{"compound": "TaAgZn2", "space_group": "P4mm", "method": "DFT-PBEsol", "remark": "without LO-TO splitting", "highest-frequency Γ mode without LO–TO splitting [cm⁻¹]": 208}
{"compound": "BaPdCuGa", "space_group": "R3m", "system": "-3% biaxial strain in the (0001) plane", "method": "DFT-PBEsol", "remark": "without LO-TO splitting", "highest-frequency Γ mode without LO–TO splitting [cm⁻¹]": 239}
{"compound": "NbAs", "space_group": "I4_1md", "system": "(110) in-plane biaxial strain of +2%", "experiment": "NbAs (I41md): highest zone-centre phonon 268 cm⁻¹ (at room temperature, by Raman spectroscopy, on a single crystal)", "method": "DFT-PBEsol", "remark": "without LO-TO splitting", "highest-frequency Γ mode without LO–TO splitting [cm⁻¹]": 273}
{"compound": "Ti2MoAl", "space_group": "P4/mmm", "method": "DFT-PBEsol", "remark": "without LO-TO splitting", "highest-frequency Γ mode without LO–TO splitting [cm⁻¹]": 316}
{"compound": "CuHg2GaTe4", "space_group": "Cm", "method": "DFT-r2SCAN", "remark": "without LO-TO splitting", "highest-frequency Γ mode without LO–TO splitting [cm⁻¹]": 197}
{"compound": "Li3H3P2", "space_group": "Pm", "method": "DFT-PBEsol", "remark": "without LO-TO splitting", "highest-frequency Γ mode without LO–TO splitting [cm⁻¹]": 2230}
{"compound": "Sc2RuNi", "space_group": "P4/mmm", "method": "DFT-r2SCAN", "remark": "without LO-TO splitting", "highest-frequency Γ mode without LO–TO splitting [cm⁻¹]": 330}
{"compound": "ScCuAg", "space_group": "I4mm", "method": "DFT-PBEsol", "remark": "without LO-TO splitting", "highest-frequency Γ mode without LO–TO splitting [cm⁻¹]": 243}
{"compound": "Cd5ZnSeS3Te2", "space_group": "Cm", "system": "(010) in-plane biaxial strain of -1%", "method": "DFT-HSE06", "remark": "without LO-TO splitting", "highest-frequency Γ mode without LO–TO splitting [cm⁻¹]": 294}
{"compound": "Pb3SnSe4", "space_group": "R-3m", "method": "CHGNet 0.3.0 (machine-learned potential)", "remark": "without LO-TO splitting", "highest-frequency Γ mode without LO–TO splitting [cm⁻¹]": 107}
{"compound": "BeAg2GeTe3Se", "space_group": "P1", "method": "DFT-r2SCAN", "remark": "without LO-TO splitting", "highest-frequency Γ mode without LO–TO splitting [cm⁻¹]": 458}
{"compound": "InCu2Sn4", "space_group": "R-3m", "method": "DFT-PBEsol", "remark": "without LO-TO splitting", "highest-frequency Γ mode without LO–TO splitting [cm⁻¹]": 153}
{"compound": "monoclinic AlNbO4", "space_group": "C2/m", "method": "DFT-PBEsol", "remark": "without LO-TO splitting", "highest-frequency Γ mode without LO–TO splitting [cm⁻¹]": 921}
{"compound": "Cd2YSi2", "space_group": "I4/mmm", "method": "DFT-PBEsol", "remark": "without LO-TO splitting", "highest-frequency Γ mode without LO–TO splitting [cm⁻¹]": 429}
{"compound": "HfZrMoRh", "space_group": "P4mm", "method": "optB88-vdW", "remark": "without LO-TO splitting", "highest-frequency Γ mode without LO–TO splitting [cm⁻¹]": 212}
{"compound": "wurtzite BeSe", "system": "applied [1-100]–[11-20] shear of +4.5%", "experiment": "BeSe (F-43m): highest zone-centre phonon 501 cm⁻¹ (film, Raman scattering)", "method": "DFT-PBEsol", "remark": "without LO-TO splitting", "highest-frequency Γ mode without LO–TO splitting [cm⁻¹]": 565}
{"compound": "Sc2N", "space_group": "P-3m1", "system": "lattice fixed to that of Sc2O", "method": "SevenNet-l3i5 (machine-learned potential)", "remark": "without LO-TO splitting", "highest-frequency Γ mode without LO–TO splitting [cm⁻¹]": 440}
{"compound": "B19 MoPt", "system": "+1% strain along [001], no Poisson relaxation", "method": "DFT-PBEsol", "remark": "without LO-TO splitting", "highest-frequency Γ mode without LO–TO splitting [cm⁻¹]": 219}
{"compound": "TaS", "space_group": "R-3m", "method": "DFT-r2SCAN", "remark": "without LO-TO splitting", "highest-frequency Γ mode without LO–TO splitting [cm⁻¹]": 177}
{"compound": "ZrAu4Zn3", "space_group": "P4/mmm", "method": "PET-OMAD-S (machine-learned potential)", "remark": "without LO-TO splitting", "highest-frequency Γ mode without LO–TO splitting [cm⁻¹]": 180}
{"compound": "Ba3SrTa2O9", "space_group": "P-3m1", "system": "(10-10) in-plane biaxial strain of +2.4%", "method": "DFT-HSE06", "remark": "without LO-TO splitting", "highest-frequency Γ mode without LO–TO splitting [cm⁻¹]": 833}
{"compound": "Ge4As7N", "space_group": "R3", "system": "on the lattice of Si4As7N", "method": "PET-OMat-S (machine-learned potential)", "remark": "without LO-TO splitting", "highest-frequency Γ mode without LO–TO splitting [cm⁻¹]": 455}
{"compound": "In2Al3P5", "space_group": "I-4m2", "system": "at 2 GPa", "method": "PET-MAD-S 1.6 (machine-learned potential)", "remark": "without LO-TO splitting", "highest-frequency Γ mode without LO–TO splitting [cm⁻¹]": 463}
{"compound": "Ca3Tl3SeS2Cl3", "space_group": "Cm", "system": "ε_[100] = +1%, uniaxial", "method": "r2SCAN+rVV10", "remark": "without LO-TO splitting", "highest-frequency Γ mode without LO–TO splitting [cm⁻¹]": 252}